Simulation summary

Q: What does DFT (PBE) give for CuNi₂Co [C2/m] (under biaxial strain of -2% in the (001) plane)?
A: The electronic density of states near the Fermi level (within about 0.2 eV) is 1.016 states/eV per atom, the average band velocity magnitude at EF is 2.685 10⁵ m/s, the spin polarization near the Fermi level is -66.43 % and the highest spin moment of any atom is 1.693 μ_B.

Task: estimate the HSE06 hybrid DFT result for a free-standing 2D crystal of GeSe (uniaxial strain of +1.5% parallel to the shortest primitive vector).
Answer: calculated minimum direct band gap 1.272 eV

Q: What does DFT-LDA give for SiGe [P3m1]?
A: The formation energy from the elements is 0.0 eV per atom.

Q: What does DFT-LDA give for NiCu3 [R-3m]?
A: The electronic density of states near the Fermi level (within about 0.2 eV) is 0.484 states/eV per atom and the average band velocity magnitude at EF is 5.699 10⁵ m/s.

Q: What does DFT (PBE) give for beta-Si₃N₄ (under +4.5% shear between [0001] and [11-20])?
A: The nearest-neighbor distance averaged over all atoms is 1.744 angstrom, the smallest first-neighbour distance of silicon is 1.742 angstrom and the maximum distance from Si to its first-shell neighbors is 1.754 angstrom.

Task: estimate the PET-MAD-S 1.6+D3(BJ) (machine-learned potential) result for SiSSe [P3m1].
Answer: G_Hill 30.35 GPa, modulus of elasticity (Hill average) 75.50 GPa, elastic constant C11 174.3 GPa, elastic constant C12 53.84 GPa, elastic constant C13 7.00 GPa and elastic constant C33 51.90 GPa

Q: What does EAM (force field) give for Al₃Cu₂ [P-3m1] (+1.6% (0001) biaxial strain, out-of-plane dimension fixed)?
A: The E_strain is 5.008 meV atom⁻¹ and the average in-plane stress (σxx + σyy)/2 (tensile > 0) is 2.994 GPa.

Task: estimate the DFT (PBE) result for Al₃GaO₆ [R-3] (in the InAl₃O₆ lattice).
Answer: calculated minimum direct band gap 3.869 eV
Experimentally, Al3GaO6 (alloy, R-3c) has a band gap of 7.88 eV (film, XPS energy-loss onset).

Task: estimate the rSCAN result for wurtzite AlP.
Answer: calculated band gap 2.3 eV
As measured, AlP (F-43m) has a band gap of 2.45 eV (300 K).

Q: What does PET-OMat-S (machine-learned potential) give for In₃NiCo₂ [P-3m1] (remark: without LO-TO splitting)?
A: The top zone-centre optical mode is 186 cm^-1.

Task: estimate the PET-OMAD-S (machine-learned potential) result for Pb2HfSnO6 [Pmm2] (+1.6% uniaxial strain along [100]).
Answer: E_strain 2.204 meV atom⁻¹ and uniaxial stress (tension positive) 3.173 GPa

Task: estimate the r2SCAN meta-GGA result for Cr₂SO₄F₂ [C2/c].
Answer: highest spin moment of any atom 3.740 μ_B

Q: What does MACE-MPA-0 (machine-learned potential) give for CuIn₂ [P4/mmm] (at 20 GPa)?
A: The enthalpy difference with respect to the Fm-3m structure is 150.9 meV atom⁻¹.

Q: What does GFN1-xTB (tight binding) give for rutile (TiO₂) (+4.5% uniaxial deformation along [110], cell otherwise fixed)?
A: The E_strain is 13.87 meV atom⁻¹ and the uniaxial stress (tension positive) is 9.992 GPa.

Task: estimate the DFT-LDA result for Zn₂Ti [Fd-3m] (initial space group R32).
Answer: net magnetization 0.3 μB per atom

Q: What does DFT (PBEsol) give for SnSiC2 [R3m]?
A: The elastic constant C13 is 65.44 GPa, the elastic constant C33 is 401.7 GPa and the elastic constant C44 is 99.54 GPa.

Q: What does DFT (PBE) give for rock-salt HfN (at 4 GPa) (remark: without LO-TO splitting)?
A: The top zone-centre optical mode is 497 cm^-1.

Task: estimate the r2SCAN meta-GGA result for YLuTa2O8 [P2].
Answer: volume per atom 12 Å3/atom

Q: What does DFT (PBE) give for PbSrTi2O6 [Amm2]?
A: The formation energy from the elements is -2.7 eV per atom.

Q: What does rev-vdW-DF2 give for SnGeS2 [Pmn21] (remark: doubtful)?
A: The electron band mass is 0.25 m_0.

Task: estimate the DFT (PBE) result for CSi11 [C2] (remark: doubtful).
Answer: electron band mass 0.30 m_0

Q: What does DFT (PBE) give for Pt₃Ge [C2/m] (at 12 GPa)?
A: The calculated band gap is 0.0 eV.

Task: estimate the DFT (PBEsol) result for Pt₂SSe [P-6m2].
Answer: electronic density of states near the Fermi level (within about 0.2 eV) 0.552 states/eV per atom

Q: What does SevenNet-0 (machine-learned potential) give for ZnMgO₂ [R-3m] (-4.5% (0001) biaxial strain, out-of-plane dimension fixed)?
A: The E_strain is 52.42 meV atom⁻¹ and the average in-plane stress (σxx + σyy)/2 (tensile > 0) is -21.13 GPa.

Q: What does r2SCAN meta-GGA give for Ti₂ThO₆ [C2/m] (uniaxially strained by +2% along [001])?
A: The maximum distance from Th to its first-shell neighbors is 2.376 angstrom and the mean transverse strain ε_trans is -0.446 %.

Q: What does SevenNet-l3i5 (machine-learned potential) give for InGa4AlN6 [Cm] (remark: without LO-TO splitting)?
A: The top zone-centre optical mode is 658 cm^-1.

Q: What does DFT (PBE) give for Cd₂Mg₂Se₃Te [Pmm2]?
A: The cell parameter a is 4.404 angstrom, the length of lattice vector b is 8.827 angstrom, the cell length c is 6.161 angstrom, the mass density is 4.423 g/cm³ and the nearest-neighbor distance averaged over all atoms is 2.649 angstrom.

Q: What does DFT (PBE) give for Hf9Mo3CrCo [P63/mmc]?
A: The net magnetization is 0.0 μB per atom.

Task: estimate the DFT-LDA result for NiPtRu₂ [Cmmm].
Answer: electronic density of states near the Fermi level (within about 0.2 eV) 1.611 states/eV per atom and average band velocity magnitude at EF 3.335 10⁵ m/s

Task: estimate the DFT (PBE) result for Ni₃CoSi₈ [Pmmm] (under biaxial strain of -2% in the (001) plane).
Answer: maximum distance from Si to its first-shell neighbors 2.361 angstrom and strain perpendicular to the (001) plane 1.661 %

Task: estimate the DFT (PBE) result for 4H-SiC [P63mc] (started as P63mc (form 1)).
Answer: formation energy from the elements -0.2 eV per atom
When it is measured, the formation enthalpy is -66.6 kJ/mol (4H).

Task: estimate the LAK result for AlLu₄LiS₈ [F-43m].
Answer: electron band mass 0.44 m_0